1. BaSrF2Cl2 (Imma), uniaxial [010] strain of -0.5%: DFT-PBEsol calculated energy band gap 5.5 eV
2. lanthanum yttrium oxide LaYO3 (P3m1), under 20 GPa: DFT (LDA) atomic volume 13 Å³/atom
3. titanium tantalum vanadium silicide TiTaVSi6 (P2): PET-MAD-S 1.6 (machine-learned potential) formation enthalpy -0.5 eV/atom
4. Co2Cu (P-3m1): EAM (force field) Voigt–Reuss–Hill shear modulus 60.89 GPa, Young's modulus E in the Hill approximation 161.0 GPa, stiffness matrix element C11 261.6 GPa, stiffness matrix element C12 111.3 GPa, stiffness matrix element C13 84.10 GPa, stiffness matrix element C33 276.7 GPa
5. WP (P-6m2), -2% uniaxial strain along [11-20]: DFT-PBE mean ε_trans 0.525 %
6. ordered HgS0.5Se0.5 (P3m1), uniaxial [0001] strain of +1%: DFT-PBE strain energy 0.516 meV per atom, uniaxial stress (+ tensile, − compressive) 0.577 GPa
7. CdPTe3 (C2/m), +2.4% biaxial strain in the (001) plane: PBE+D3(BJ) lattice parameter along the a axis 7.133 angstrom, b-axis length 12.36 angstrom, c 7.368 angstrom, volumetric mass density 5.676 g/cm^3, mean nearest-neighbour (NN) spacing 2.536 angstrom, minimum first-shell coordination distance d_min of Cd 3.020 angstrom
8. Pt-Hg-In compound PtHgIn (P3m1), P3m1 ordered phase, 33% dissimilar pairs: PET-MAD-S 1.6 (machine-learned potential) energy relative to the P3m1 ordering with 67% unlike pairs -15.02 meV per atom
9. GeBiSbS4, 2D form, under an in-plane biaxial strain of +1%: DFT-PBE (remark: doubtful) E_vac − E_VBM 5.8 eV
10. fluorite-type SiO2 (Fm-3m): TPSS (remark: doubtful: it includes the strain energy of another functional's geometry) formation enthalpy -1.7 eV/atom [experiment: SiO2 (amorphous): formation enthalpy = -903.49 kJ/mol (298.15 K)]
11. Ge2P2Te, sheet, +1.2% biaxial strain in its plane: DFT-PBEsol mean nearest-neighbour (NN) spacing 2.433 angstrom, height difference Δz between the highest and lowest atoms 7.631 angstrom, minimum first-shell coordination distance d_min of Te 2.769 angstrom, longest Te–neighbour distance in the first coordination sphere 2.769 angstrom
12. potassium silver zirconium sulfide KAgZrS3 (Cmcm): PET-OMAD-S+D3(BJ) (machine-learned potential) bulk modulus 47 GPa
13. sodium scandium fluoride NaScF4 (P-6), (11-20) plane strained biaxially by +2%: DFT (LDA) (remark: doubtful) harmonic average of the effective mass of holes over crystal directions 6.186 mₑ
14. B5P3As2 (R3m), -3% uniaxial strain along [0001]: DFT-HSE06 calculated min. direct gap 3.446 eV
15. CaF2-type NiSi2: PET-OMat-S (machine-learned potential) atomic volume 13 Å³/atom [experiment: volume = 13.17 Å³/atom (diffraction)]
16. barium zirconium tin oxide Ba2ZrSnO6 (P4/mmm): DFT-PBE minimum optical phonon frequency ω_min at the Γ point (imaginary modes negative) 79.60 1/cm
17. hexagonal close-packed Ti, uniaxial [0001] strain of +2.25%: GFN1-xTB (tight binding) minimum optical phonon frequency ω_min at the Γ point (imaginary modes negative) 146.7 1/cm
18. copper cadmium tin oxide Cu2CdSnO4 (C2/m), (100) plane strained biaxially by -3.6%: DFT-PBEsol atomic volume 13 Å³/atom
19. Nb-W-Mo compound NbW2Mo2 (Fmmm), uniaxial [100] strain of -1%: PET-MAD-S 1.6 (machine-learned potential) strain energy 1.266 meV per atom, uniaxial stress (+ tensile, − compressive) -2.501 GPa
20. InGaSSe, sheet: r²SCAN+D3(BJ) EA 4.3 eV
21. WZ AlAs: RPBE+D3 (remark: without LO-TO splitting) highest Γ-point phonon frequency 362 1/cm [experiment: AlAs (zinc blende, F-43m): highest zone-centre phonon = 363 cm⁻¹ (Raman)]
22. cesium palladium bromide Cs2PdBr6 (Fm-3m), fixed Cs2PdI6 cell: PET-MAD-S 1.6+D3(BJ) (machine-learned potential) (remark: without LO-TO splitting) highest Γ-point phonon frequency 254 1/cm [experiment: unstrained Cs2PdBr6 (Fm-3m): highest zone-centre phonon = 255 cm⁻¹ (powder, far-infrared ATR peak)]
23. manganese nickel fluoride MnNi3F8 (P2/m): DFT-PBEsol largest atomic spin magnetic moment 4.401 μB
24. Al2CS (R3m): DFT-PBEsol (remark: without LO-TO splitting) highest Γ-point phonon frequency 730 1/cm
25. lanthanum scandium oxide LaScO3 (R-3c): WC calculated energy band gap 4.1 eV [experiment: LaScO3 (Pnma): band gap = 6.0 eV (onset of optical conductivity)]
26. ordered Na0.75Li0.25S (P-3m1), under biaxial strain of +2.4% in the (0001) plane, other dimensions fixed: PET-MAD-S 1.6+D3(BJ) (machine-learned potential) strain energy 6.287 meV per atom, average in-plane normal stress (+ tensile, − compressive) 1.995 GPa
27. ordered In0.5Ga0.5N (R3m), uniaxial [0001] strain of -0.5%: PET-OMat-S (machine-learned potential) strain energy 0.309 meV per atom, uniaxial stress (+ tensile, − compressive) -1.366 GPa
28. tantalum tungsten molybdenum selenide TaW2MoSe8 (Pmm2), (010) plane strained biaxially by -1%: GFN1-xTB (tight binding) density of electronic states g(E) within roughly 0.4 eV on either side of the Fermi level 0.294 states/eV per atom, strain energy 2.236 meV per atom, average in-plane normal stress (+ tensile, − compressive) -1.925 GPa
29. Pb2SnS3 (P-3m1): DFT-PBE (remark: doubtful: the gap is so narrow that the bands may be crossed or inverted) calculated min. direct gap 0.142 eV
30. HfSnSi2O8 (I-4m2), (001) plane strained biaxially by -2.4%: DFT-PBE strain along the (001) plane normal 1.681 %
31. Ti4Ni4GeSi3 (Pm): MACE-MPA-0 (machine-learned potential) atomic volume 13 Å³/atom
32. lead titanium tin oxide Pb2TiSnO6 (Pmm2), sheared by +1.8% between the [010] and [001] axes: DFT-r2SCAN electron band mass 0.64 mₑ